Calculations on SrO (space group P63/mmc, #194) (constrained to the BaO lattice) with GLLB-SC yield a computed band-gap energy of 5.22 eV. As measured, unstrained SrO (NaCl type, Fm-3m) has a band gap of 6.0 eV (approximate). Calculations on Sn4GeTe5 (space group I4, #79) with GGA-PBEsol (remark: doubtful: the cells may differ in a second way, such as a distortion that only some of them made, so their differences needn't come from the stated change; without LO-TO splitting) yield a highest phonon wavenumber at q = 0 (without LO–TO splitting) of 116 cm-1. With rMS-RPBEl, we obtain for TiCu (space group Pmma, #51) a mean atomic volume of 14.4 A^3/atom. As measured, TiCu (P4/mmm) has a volume of 14.08 Å³/atom (diffraction). With HSE06, we obtain for K2SnGeTe4 (space group Fmm2) a computed band-gap energy of 0.95 eV. Calculations on Cs3AgTe (space group P63/m, #176) (uniaxial strain ∥ [0001]: -0.5%) with r²SCAN (remark: doubtful) yield a DOS within ~0.2 eV of EF of 0.337 states/eV per atom. Calculations on BaAgGa3 (space group I4mm, #107) with MACE-MPA-0 (machine-learned potential) yield a heat of formation of -0.39 eV atom⁻¹. With LDA, we obtain for CsSnCl3 (space group I4/mcm, #140) a bulk modulus K of 30 GPa. With HSE06, we obtain for CsAgHfF6 (space group P312, #149) a mean atomic volume of 22.7 A^3/atom. Calculations on NiCuAl2 (space group R3m, #160) with PET-OMat-S (machine-learned potential) yield a softest optical mode frequency at q = 0 (negative if unstable) of 104.1 cm-1. Calculations on Li2NaInCl6 (space group R3) (on the lattice of Li2AgInCl6) with GGA-PBEsol (remark: without LO-TO splitting) yield a highest phonon wavenumber at q = 0 (without LO–TO splitting) of 297 cm-1. With r²SCAN, we obtain for Y6ZnAg (space group I4/mmm, #139) a mean atomic volume of 28.6 A^3/atom. With r²SCAN, we obtain for Ti4SbN2S (space group P-6m2, #187) (constrained to the Ti4AsN2S lattice) a computed band-gap energy of 0.00 eV. Calculations on wolframite-type InVO4 (biaxially strained by +3% in the (001) plane) with r²SCAN yield a total energy per atom referenced to zero strain of 15.94 meV/atom and an average in-plane stress (tensile positive) of 7.312 GPa. With GW (G0W0@r2SCAN), we obtain for K2HfCl2I4 (space group C2/m, #12) (uniaxial strain ∥ [001]: -1.2%) a computed lowest direct bandgap of 4.310 eV. With r²SCAN, we obtain for In3AlP3Sb (space group Cm, #8) a harmonic average of the effective mass of holes over crystal directions of 0.170 m_0. Calculations on CuGeTe (space group Pmn21, #31) with PET-MAD-S 1.6 (machine-learned potential) yield a heat of formation of 0.11 eV atom⁻¹. Calculations on LiAlSn2O6 (space group R3, #146) with r2SCAN-L yield an effective mass of electrons of 0.34 m_0. Calculations on PtPdPb (space group C2/m, #12) with HSE06 yield a heat of formation of -0.31 eV atom⁻¹. Calculations on Ta4SnC2As (space group P-6m2) with GGA-PBEsol yield a softest optical mode frequency at q = 0 (negative if unstable) of 70.53 cm-1, a ρph(300 K) in the ab plane of 18.58 μΩ·cm, a phonon-limited resistivity along the c axis at room temperature of 46.05 μΩ·cm, an electron-phonon coupling strength λ of 0.519 and an average distance an electron travels between collisions at room temperature of 5.919 nm. With HSE06, we obtain for Mg3YPd4 (space group P4/mmm, #123) (remark: doubtful: it includes the strain energy of another functional's geometry) a heat of formation of -0.89 eV atom⁻¹. With MS-PBEl, we obtain for GaO (space group Immm, #71) a mean atomic volume of 13.8 A^3/atom. Calculations on RbCdSbBr2Cl4 (space group C2, #5) with PET-OMat-S+D3(BJ) (machine-learned potential) yield a GH of 4.55 GPa, a polycrystalline Young's modulus (Hill) of 12.39 GPa, a maximum zone-centre phonon frequency ω_max of the modelled cell of 232.9 cm-1, an alloy formation enthalpy from the P312 parent compounds RbCdSbCl6 and RbCdSbBr6 of -1.668 meV/atom, a Poisson's ratio νH in the Hill approximation of 0.362 and a polycrystalline P-wave velocity of 2.476 km s⁻¹. Calculations on GaS (space group R-3m, #166) with r2SCAN+D3(BJ) yield a heat of formation of -0.82 eV atom⁻¹. As measured, GaS (P63/mmc) has a formation enthalpy of -210 kJ/mol, or -1.088 eV/atom (298 K). Calculations on NaRbSe (space group P4/nmm, #129) with rMS-RPBEl yield an effective mass of electrons of 0.31 m_0. Calculations on Heusler HfCo2Sn (space group Fm-3m, #225) with HISS yield a mean atomic volume of 15.4 A^3/atom. In experiments on it, the volume is 15.03 Å³/atom (diffraction). With r²SCAN, we obtain for Sb4AlP4As (space group I-4m2, #119) (constrained to the In4AlP4As lattice) (remark: without LO-TO splitting) a highest phonon wavenumber at q = 0 (without LO–TO splitting) of 490 cm-1. Calculations on LaY2NO2 (space group P-3m1) with MACE-MPA-0 (machine-learned potential) yield a softest optical mode frequency at q = 0 (negative if unstable) of 95.83 cm-1. Calculations on Pd8Zn (space group I4/mmm, #139) with HSE06 yield a computed band-gap energy of 0.00 eV. With HSEsol, we obtain for VWRh6 (space group P4/mmm, #123) a mean atomic volume of 13.3 A^3/atom. With GGA-PBEsol, we obtain for Sn3GeO8 (space group P-4m2, #115) (biaxially strained by +2% in the (110) plane) a total energy per atom referenced to zero strain of 5.975 meV/atom and an average in-plane stress (tensile positive) of 3.669 GPa. With MS1, we obtain for Hf4SnC2Se (space group P-6m2, #187) a DOS within ~0.2 eV of EF of 0.306 states/eV per atom. Calculations on BiIn3Se6 (space group Pm, #6) with r2SCAN+D3(BJ)+SOC yield an effective mass of electrons of 0.25 m_0.